Crystal	Symmetry	System	experiment	Method	Remark	Result
MoVS<sub>4</sub>	No. 187	P = 1 GPa	-	vdW-DF-cx	-	net spin moment 0.12 μB/atom
V<sub>2</sub>O<sub>5</sub>	No. 2	-	V2O5 (Pmmn): volume = 12.80 Å³/atom (292 K, diffraction)	PET-MAD-S 1.6+D3(BJ) (machine-learned potential)	-	mean atomic volume 12.9 Å³ per atom
MgAl<sub>2</sub>S<sub>2</sub>Se<sub>2</sub>	No. 166	(0001)-plane biaxial strain: -2.4%, cell clamped out of plane	-	PBE+D3(BJ)	without LO-TO splitting	highest-frequency Γ mode without LO–TO splitting 590 1/cm
Hg5S3Se2	R3m	-	-	LDA	-	shear modulus (VRH average) 15.23 GPa; E<sub>Hill</sub> 42.18 GPa; C11 82.66 GPa; C12 53.76 GPa; C13 45.47 GPa; C33 96.33 GPa
HfNbO4	P4/mmm	-	-	MACE-MPA-0 (machine-learned potential)	-	bulk elastic modulus 273 GPa
6H-BaTiO<sub>3</sub>	-	-	a = 5.724, c = 13.965 Å (6-layer polytype), density = 5.806 g/cm³ (hexagonal)	PBE	-	a 5.775 Å; c-axis lattice parameter 14.07 Å; mass density 5.718 g/cm3; mean nearest-neighbour distance 2.159 Å; distance from barium to the closest atom in its first coordination shell 2.837 Å; longest Ba bond length in the first coordination shell 3.010 Å
2H-ZnS	-	-	hole mass = 0.49 m_e (in the basal plane, top)	WC	-	hole effective mass (harmonic mean over directions) 0.419 mₑ
TaSTe	F-43m	-	-	r2SCAN	doubtful	density of electronic states g(E) within roughly 0.4 eV on either side of the Fermi level 0.630 states/eV per atom
ordered Sn<sub>0.5</sub>Ge<sub>0.5</sub>	No. 186	-	-	MACE-MPA-0 (machine-learned potential)	-	mean atomic volume 28.6 Å³ per atom
TaWMo2S8	Imm2	+3.6% biaxial strain in the (010) plane	-	PBE+D3(BJ)	-	mean atomic volume 18.8 Å³ per atom
ordered W<sub>0.5</sub>Mo<sub>0.5</sub>O<sub>3</sub>	No. 11	biaxially strained by +2% in the (001) plane	-	HSE06@PBE	-	calculated E<sub>gap</sub> 1.74 eV
VO	No. 166	-	-	PBEsol+U	-	net spin moment 0.00 μB/atom